Calculated properties

formula & symmetry & case & theory & remark & volume [Å³ per atom] & expt. \\
\hline
CuSnSb & F$\bar{4}$3m, No. 216 & - & r2SCAN+D3(BJ) & - & 22.6 & - \\
Ti$_{3}$NiS$_{6}$ & R$\bar{3}$, No. 148 & biaxial ε$_{∥}$ = +0.8%, (0001) plane & GFN1-xTB (tight binding) & doubtful: it relaxed to a cell whose proportions differ from the given one's by over 8% & 17.3 & unstrained Ti3NiS6 (R-3): volume 16.95 Å³/atom (diffraction) \\
ordered Hf$_{0.5}$Zr$_{1.5}$NiGeSi & Cm, No. 8 & - & DFT (r2SCAN) & - & 16.2 & - \\
VFeIr$_{2}$ & Pmmm, No. 47 & - & DFT (PBEsol) & - & 13.0 & - \\
CuS$_{2}$C$_{2}$O$_{6}$H$_{6}$ & P$\bar{1}$, No. 2 & - & rev-vdW-DF2 & - & 11.3 & - \\
C$_{3}$I$_{6}$ & P$\bar{1}$, No. 2 & - & rVV10 & - & 30.6 & - \\
Ni2In3 & P-3m1 & -2.4% uniaxial strain along [0001] & CHGNet 0.3.0 (machine-learned potential) & - & 18.1 & unstrained Ni2In3 (P-3m1): volume 17.65 Å³/atom (diffraction) \\
ordered In$_{0.375}$Ga$_{0.625}$P$_{0.75}$As$_{0.25}$ & R3m, No. 160 & - & DFT (PBEsol) & - & 22.7 & - \\
CaInAlSe$_{4}$ & I$\bar{4}$, No. 82 & biaxial ε$_{∥}$ = +2%, (100) plane & DFT (r2SCAN) & - & 30.0 & - \\
Al$_{4}$BN$_{4}$As & R3m, No. 160 & external pressure of 1 GPa & PET-OMAD-S (machine-learned potential) & - & 11.4 & - \\
ordered Cd$_{0.8}$Hg$_{0.2}$Se$_{0.2}$Te$_{0.8}$ & I4mm, No. 107 & - & r2SCAN+rVV10 & - & 26.7 & - \\
BaIrPtO$_{6}$ & P312, No. 149 & biaxial ε$_{∥}$ = -0.5%, (0001) plane & DFT (r2SCAN) & - & 15.4 & - \\